DFT results

[PET-OMAD-S+D3(BJ) (machine-learned potential)] zinc-blende CdTe (F-43m), -1% uniaxial strain along [111]: mean atomic volume = 32.8 Å³/atom [measured: unstrained CdTe (F-43m): volume = 34.01 Å³/atom (diffraction)]